| Crystal | Symmetry | System | Theory | Remark | Highest phonon wavenumber at q = 0 (without LO–TO splitting) [1/cm] | measured |
|---|---|---|---|---|---|---|
| SnS₂ | Fd3̄m | - | PBE+D3(BJ) | without LO-TO splitting | 314 | SnS2 (P-3m1): highest zone-centre phonon 339 cm⁻¹ (single crystal, room-temperature far-infrared reflectivity) |
| WK₂O₄ | C2/m | - | DFT (r2SCAN) | without LO-TO splitting | 942 | highest zone-centre phonon 927 cm⁻¹ (powder, Raman spectroscopy) |
| Li₃Ge | Fm3̄m | - | DFT (r2SCAN) | without LO-TO splitting | 393 | - |
| Co₆TaAl | P4/mmm | - | SevenNet-l3i5 (machine-learned potential) | without LO-TO splitting | 282 | - |
| ZnHgSb | P4/nmm | - | PET-OMAD-S (machine-learned potential) | doubtful: it relaxed to a cell whose proportions differ from the given one's by over 8%; without LO-TO splitting | 177 | - |
| wurtzite InSb | - | - | DFT (PBE) | without LO-TO splitting | 167 | InSb (zinc blende, F-43m): highest zone-centre phonon 180 cm⁻¹ (Raman spectroscopy) |
| HfBa₃O₅ | I4/mcm | - | SevenNet-l3i5 (machine-learned potential) | without LO-TO splitting | 749 | - |
| CuTe | - | 2D form | PET-OMat-S (machine-learned potential) | without LO-TO splitting | 194 | - |
| CoMgO₂ | P3m1 | - | vdW-DF-cx | not the ground state; without LO-TO splitting | 563 | - |
| GdSeS | P4/nmm | - | MACE-MPA-0 (machine-learned potential) | without LO-TO splitting | 230 | - |
| Ga2Al2PSb3 | R3m | - | MACE-MPA-0 (machine-learned potential) | without LO-TO splitting | 401 | - |
| hexagonal InN | - | under biaxial strain of +1.5% in the (101̄0) plane | DFT (PBEsol) | without LO-TO splitting | 547 | InN (F-43m): highest zone-centre phonon 457 cm⁻¹ (film, Raman scattering) |
| Zn₂FeCr | P4/mmm | - | PET-OMat-S (machine-learned potential) | not the ground state; without LO-TO splitting | 241 | - |
| willemite-II Si3N4 | I-43d | - | DFT (PBEsol) | without LO-TO splitting | 921 | Si3N4 (beta, P63/m): highest zone-centre phonon 1045 cm⁻¹ (ceramic, 300 K, micro-Raman) |
| Al₂GaYN₄ | P4̄2m | fixed ScGaAl₂N₄ cell | DFT (PBEsol) | without LO-TO splitting | 736 | - |
| BiTaCaO₆ | F4̄3m | - | MACE-MPA-0+D3(BJ) (machine-learned potential) | without LO-TO splitting | 873 | - |
| rock-salt TiN | - | under biaxial strain of +1% in the (001) plane | PET-MAD-S 1.6 (machine-learned potential) | without LO-TO splitting | 544 | - |
| Ga2CO | R-3m | - | MACE-MPA-0 (machine-learned potential) | without LO-TO splitting | 377 | - |
| hcp Fe | P6₃/mmc | under biaxial strain of +1% in the (0001) plane | DFT (PBEsol) | without LO-TO splitting | 342 | - |
| ZnSiN₂ | P3m1 | -0.5% uniaxial strain parallel to [0001] | PET-OMAD-S (machine-learned potential) | without LO-TO splitting | 1018 | - |
| β-NaS | P6₃/mmc | under biaxial strain of -3% in the (112̄0) plane | DFT (PBEsol) | without LO-TO splitting | 447 | unstrained NaS (P63/mmc): highest zone-centre phonon 450 cm⁻¹ (powder, Raman) |
| Pb₃Y | Pm3̄m | - | vdW-DF-cx | without LO-TO splitting | 125 | - |
| Ga4PN3 | P-43m | at 15 GPa | DFT (LDA) | without LO-TO splitting | 635 | - |
| SnTiCa₂O₆ | P4/mmm | - | MACE-MPA-0 (machine-learned potential) | without LO-TO splitting | 807 | - |